optB86b-vdW gives Br4 In1 K3 in I4/mmm, no. 139 (biaxially strained by +3.6% in the (001) plane, cell otherwise fixed) a calculated bandgap of 2.67 eV.
DFT-HSE06 predicts that In1 Sr1 Zn2 in F-43m, no. 216 (keeping the SrMg2In lattice) has a calculated bandgap of 0.00 eV.
DFT-HSE06 predicts that Au1 Hf1 Mg1 Zn1 in F-43m, no. 216 has a calculated bandgap of 0.00 eV.
HSE03 gives Ni4 Pt1 Zr1 in F-43m, no. 216 (at 7.5 GPa) a calculated bandgap of 0.00 eV.
PBEsol+DMFT predicts that Mn1 Sn1 Tl1 in I4mm, no. 107 has a calculated bandgap of 0.00 eV.
optB88-vdW gives Ca1 La1 Ni2 Si4 in Amm2, no. 38 (at 6 GPa) a calculated bandgap of 0.00 eV.
DFT-HSE06 predicts that C1 N3 Ru2 Ta2 in Pmm2, no. 25 has a calculated bandgap of 0.00 eV.
HSEsol predicts that In2 Zn1 Zr3 in P4/mmm, no. 123 has a calculated bandgap of 0.00 eV.
r2SCANh predicts that Al2 Cd1 Ge1 N4 in I-42m, no. 121 (keeping the ZnAl2GeN4 lattice) has a calculated bandgap of 3.74 eV.
DFT-HSE06 gives Mg3 Mo1 Rh6 W2 in Cmmm, no. 65 a calculated bandgap of 0.00 eV.
PBE0 predicts that In1 K1 O2 in P63/mmc, no. 194 has a calculated bandgap of 4.44 eV.
GW (G₀W₀@HSE06) predicts that Bi1 In1 O6 Sb1 Sc1 in R3, no. 146 (at 2 GPa) has a calculated bandgap of 4.54 eV.
DFT-HSE06 predicts that beta-SrBr2 has a calculated bandgap of 5.31 eV.
DD-RSH-CAM gives At1 Cl1 H8 N2 in F-43m, no. 216 (at 1.5 GPa) a calculated bandgap of 6.15 eV.
DFT-HSE06 predicts that Ta3Ti2CN4 in P-6m2 (on the lattice of Ta3V2CN4) has a calculated bandgap of 0.00 eV.
HSE06+D3(BJ) predicts that AgHS in Aem2 (remark: doubtful: it relaxed to a cell whose proportions differ from the given one's by over 8%) has a calculated bandgap of 2.86 eV.
HISS predicts that Bi2 S4 Sr3 Te2 in R-3m, no. 166 has a calculated bandgap of 1.75 eV.
DFT-HSE06 gives Au1 Ba2 La1 O6 in Fm-3m, no. 225 a calculated bandgap of 3.51 eV.
DFT-r2SCAN gives Mg1 O5 Ti2 in Cmcm, no. 63 (keeping the MgHf2O5 lattice) a calculated bandgap of 2.82 eV. Measurements on unstrained Mg1 O5 Ti2 (Cmcm) find a band gap of 3.6 eV (298 K).
MS-PBEl predicts that B8 BaO has a calculated bandgap of 2.86 eV. Experiment gives BaO (Fm-3m) a band gap of 4.2 eV (single crystal).
TM gives Hg1 O1 Se1 Y1 in C2, no. 5 (remark: doubtful) a calculated bandgap of 1.10 eV.
DFT-r2SCAN gives Y2HfP3 in I4/mmm a calculated bandgap of 0.00 eV.
HSEsol+SOC predicts that Sc6 Si1 Sn2 Te3 in C2/m, no. 12 (at 1.5 GPa) has a calculated bandgap of 0.00 eV.
M11-L predicts that ordered Mg0.5Zn0.5S in P-4m2, no. 115 has a calculated bandgap of 2.59 eV.
B3PW91 gives Al2 Cl1 Cu1 Se3 in Cm, no. 8 a calculated bandgap of 2.83 eV.
sX-LDA gives P1 Si1 in R-3m, no. 166 (biaxially strained by +2% in the (0001) plane) a calculated bandgap of 0.46 eV. Experimentally, unstrained P1 Si1 (Cmc21) has a band gap of 1.71 eV.
DFT-PBEsol gives Be1 P4 Si1 Sn1 Zn1 in I-4, no. 82 a calculated bandgap of 0.70 eV.
DFT-HSE06 gives Cd1 K2 Se4 Si1 in I-4, no. 82 a calculated bandgap of 3.00 eV.
DD-RSH-CAM gives TiSi3C4 in P3m1 a calculated bandgap of 1.70 eV.
PBEsol0+SOC predicts that Cd2 Cs1 P2 Rb1 in P4mm, no. 99 (biaxially strained by +1.6% in the (001) plane, cell otherwise fixed) has a calculated bandgap of 1.69 eV.
SCAN+rVV10 predicts that wurtzite MgSe has a calculated bandgap of 3.26 eV. In experiments on MgSe (zinc blende, F-43m), the band gap is 4.05 eV (300 K).
DFT-HSE06 gives β-BeO a calculated bandgap of 9.14 eV. As measured, BeO (wurtzite, P63mc) has a band gap of 10.6 eV.